Simulation summary

PET-OMAD-S (machine-learned potential) gives AgTaN2 (I-42d) a volume per atom of 14.4 Å3/atom. HSE06 hybrid DFT predicts that YNpSb2 (P4/mmm) (remark: doubtful: the cell isn't fully relaxed) has a volume per atom of 30.2 Å3/atom. r2SCAN meta-GGA gives CrMnRh6 (P4/mmm) a volume per atom of 13.7 Å3/atom. DFT (PBEsol) predicts that Ta2AlO6 (P42/mnm) has a volume per atom of 10.7 Å3/atom. r2SCAN meta-GGA gives Ti3CrMn4 (P4/mmm) (remark: doubtful) a volume per atom of 14.0 Å3/atom. r2SCAN meta-GGA gives WPdSi (Pnma) (remark: doubtful: it relaxed to a cell whose proportions differ from the given one's by over 8%) a volume per atom of 14.5 Å3/atom. SevenNet-l3i5 (machine-learned potential) gives Ni7Cu2 (P-31m) a volume per atom of 11.0 Å3/atom. SevenNet-l3i5 (machine-learned potential) predicts that TaCoP (Pnma) has a volume per atom of 12.8 Å3/atom. r2SCAN meta-GGA gives Zr3Rh2PdAlIn2 (Amm2) a volume per atom of 18.5 Å3/atom. SevenNet-0 (machine-learned potential) gives MgNiH3 (Pm-3m) a volume per atom of 7.5 Å3/atom. r2SCAN meta-GGA gives SrMg3ZnO5 (Cm) a volume per atom of 11.3 Å3/atom. r2SCAN meta-GGA gives ordered LaSi0.5Ge0.5 (P21/m) a volume per atom of 26.5 Å3/atom. r2SCAN meta-GGA predicts that ordered Cd0.6Zn0.4Se0.4Te0.6 (Imm2) has a volume per atom of 29.8 Å3/atom. r2SCAN meta-GGA predicts that Mg4TaNbO9 (P3c1) has a volume per atom of 10.7 Å3/atom. PET-OMat-S (machine-learned potential) predicts that dicesium uranium hexabromide (Fm-3m) has a volume per atom of 41.8 Å3/atom. r2SCAN meta-GGA predicts that Ba4CaZn (P4/mmm) has a volume per atom of 50.9 Å3/atom. DFT (PBEsol) gives ZrVCuAgGa4 (Pmm2) a volume per atom of 15.6 Å3/atom. MACE-MPA-0 (machine-learned potential) predicts that In4BiSb3 (I4mm) has a volume per atom of 31.3 Å3/atom. optPBE-vdW gives Li2IrBr4Cl2 (P-1) a volume per atom of 24.1 Å3/atom. DFT (PBEsol) gives BaPbOsO6 (C2) a volume per atom of 16.7 Å3/atom. PET-OMAD-S (machine-learned potential) gives hexagonal ZrPt3 a volume per atom of 15.9 Å3/atom. Experimentally, ZrPt3 (Pm-3m) has a volume of 15.88 Å³/atom (diffraction). MACE-MPA-0 (machine-learned potential) predicts that ordered CsUO3Br0.5Cl0.5 (Pm) has a volume per atom of 24.9 Å3/atom. DFT (PBEsol) predicts that PtPdSi2 (Pmc21) has a volume per atom of 14.7 Å3/atom. DFT (PBEsol) predicts that bct Si (I4/mmm) has a volume per atom of 21.3 Å3/atom. Measurements on Si (Fd-3m) find a volume of 20.02 Å³/atom (298 K, diffraction).